Simulation summary

| Crystal | Space group | System | Functional | Remark | Result | lab value |
|---|---|---|---|---|---|---|
| Au₃Al₂RhS₆ | C2/m, monoclinic | - | evGW@r²SCAN | - | calculated band gap 2.7 eV | - |
| CsScS₂ | P6₃/mmc, hexagonal | - | DFT-PBEsol | - | formation energy from the elements -1.8 eV/atom | - |
| Li₂InAlSe₄ | I4̄2m, tetragonal | - | DFT-r2SCAN | - | hole conductivity effective mass (directional harmonic mean) 1.159 mₑ | - |
| CaAl2O4 | P21/m | - | DFT-r2SCAN | - | a 5.560 Å; unit-cell edge length b 3.762 Å; unit cell dimension c 7.052 Å; mass density 3.631 g cm⁻³; avg. NN distance r_NN 1.945 Å; lattice parameter β (conventional cell) 101.4 deg | a = 5.556, b = 3.763, c = 7.056 Å (on the paper's own axes); CaAl2O4 (P21/c): density = 2.98 g/cm³ |
| Cs3WO3F3 | R3 | - | DFT-r2SCAN | - | second-order elastic constant C44 14.04 GPa; frequency of the highest optical mode at Γ in the computed cell 913.8 cm-1; Poisson's ratio ν_H in the Hill approximation 0.371; polycrystalline longitudinal sound velocity 2.927 km/s; polycrystalline transverse sound velocity 1.327 km/s; θ_D from elastic constants 159.8 K | - |
| VO3 | P6322 | - | MN15-L | - | total magnetic moment per atom 0.2 μ_B/atom | - |
| ordered YHg₀.₇₅Zn₀.₂₅ | P4/mmm, tetragonal | pressurized to 8 GPa | DFT-r2SCAN | - | a 3.546 Å; unit cell dimension c 14.32 Å; mass density 9.427 g cm⁻³; avg. NN distance r_NN 3.066 Å; Y-site bond distance averaged over the first neighbor shell 3.095 Å | - |
| ScZrRhCu | F4̄3m, cubic | - | DFT-HSE06 | without LO-TO splitting | highest optical phonon frequency at Γ 234 cm-1 | - |